DFT results

[r2SCAN] Ni4Pd3Cu (space group P4mm): energy of formation = 0.02 eV per atom
[r2SCAN] BaNiC (space group C2/m): energy of formation = 0.03 eV per atom
[r²SCAN+U+rVV10] LiMnVO4 (space group Pnma): energy of formation = -2.35 eV per atom
[r2SCAN] Ti4RuGe (space group P21/m): energy of formation = -0.57 eV per atom
[r²SCAN+rVV10] Cu4AlP2 (space group P3m1): energy of formation = -0.20 eV per atom
[r2SCAN] Mn2IrPt (space group P4/mmm): energy of formation = -0.58 eV per atom
[r2SCAN] scandium antimonide (space group P63/mmc): energy of formation = -1.12 eV per atom [lab value: ScSb (Fm-3m): formation enthalpy = -224 kJ/mol (298 K, direct synthesis calorimetry)]
[r2SCAN] SnGe2 (space group P-1): energy of formation = 0.03 eV per atom